Computed values

We ran BEEF-vdW on orthorhombic Mg$_2$MnHf$_3$Ir$_6$ (Immm, orthorhombic) and found that its V/N is 16.3 Å³/atom.
When monoclinic ordered MgSiP$_{1.5}$As$_{0.5}$ (C2, monoclinic) is calculated with LDA, the V/N is 20.9 Å³/atom.
As measured, unstrained Mn (I-43m) has a volume of 12.21 Å³/atom (298 K, diffraction). When rhombohedral Mn (R$\bar{3}$m, rhombohedral) ((0001) plane strained biaxially by +2%) is calculated with HSE06 (remark: doubtful: the cell may not be fully relaxed), the V/N is 10.4 Å³/atom.
We ran LDA on KLiMg2As2 (P4mm) and found that its V/N is 23.1 Å³/atom.
When orthorhombic LaAl$_3$ (Pmmn, orthorhombic) is calculated with PBEsol, the V/N is 21.5 Å³/atom.
Measurements on CuGaSe2 (I-42d) find a volume of 21.76 Å³/atom (293 K, diffraction). When CuGaSe2 (P3m1) is calculated with MS-PBEl, the V/N is 22.5 Å³/atom.
When unstrained ScAlO3 (Pnma) is measured, the volume is 9.30 Å³/atom (293 K, diffraction). We ran rigid-ion Morse (force field) on monoclinic ScAlO$_3$ (P2$_1$/m, monoclinic) ((100) plane strained biaxially by -3%) and found that its V/N is 11.3 Å³/atom.
When tetragonal Al$_2$GeTe (I$\bar{4}$2d, tetragonal) is calculated with r2SCAN, the V/N is 26.8 Å³/atom.
When rhombohedral WTi$_2$TaC$_4$ (R3m, rhombohedral) is calculated with r2SCAN, the V/N is 10.4 Å³/atom.
When VMn2 (I4/mmm) is calculated with PBEsol, the V/N is 11.1 Å³/atom.
As measured, AlSb (F-43m) has a volume of 28.86 Å³/atom (diffraction). When AlSb (F-43m) is calculated with LAK, the V/N is 30.8 Å³/atom.
When hexagonal KBC (P$\bar{6}$m2, hexagonal) is calculated with r2SCAN, the V/N is 11.6 Å³/atom.
When tetragonal CuGa$_2$PSe$_2$ (I$\bar{4}$m2, tetragonal) is calculated with vdW-DF2, the V/N is 24.7 Å³/atom.
We ran r2SCAN+SOC on tetragonal W$_5$Mo (P4/mmm, tetragonal) and found that its V/N is 15.9 Å³/atom.
We ran LDA on trigonal SrScZn$_2$Ga$_2$ (P$\bar{3}$m1, trigonal) and found that its V/N is 19.6 Å³/atom.
We ran r2SCAN on monoclinic ordered Pt$_4$Sn$_{0.5}$Ge$_{0.5}$ (C2/m, monoclinic) and found that its V/N is 17.0 Å³/atom.
We ran PBEsol on cubic K$_2$LiAlH$_6$ (P = 4.5 GPa) and found that its V/N is 10.2 Å³/atom.
We ran PET-MAD-S 1.6+D3(BJ) (machine-learned potential) on orthorhombic ordered Ga$_{0.5}$Al$_{0.5}$As$_{0.5}$Sb$_{0.5}$ (Pmc2$_1$, orthorhombic) ((100) plane strained biaxially by +1%) and found that its V/N is 25.9 Å³/atom.
When PtNiCu2Al4 (Pmmm) is calculated with PBEsol, the V/N is 13.0 Å³/atom.
We ran r2SCAN on In2GaP3 (I-4m2) (at 1 GPa) and found that its V/N is 23.5 Å³/atom.
When orthorhombic Al$_3$NP$_2$ (Imm2, orthorhombic) is calculated with r2SCAN, the V/N is 16.5 Å³/atom.
Measurements on unstrained V2O5 (Pmmn) find a volume of 12.91 Å³/atom (diffraction). When B-V2O5 (C2/c) (+4.5% biaxial strain in the (010) plane) is calculated with r2SCAN, the V/N is 10.8 Å³/atom.
When tetragonal Na$_2$Mg$_2$AsBi (P4mm, tetragonal) is calculated with PET-OMat-S (machine-learned potential), the V/N is 26.6 Å³/atom.
When monoclinic ordered CaOBr$_{0.5}$Cl$_{0.5}$ (C2/m, monoclinic) is calculated with HSE06+D3(BJ), the V/N is 19.8 Å³/atom.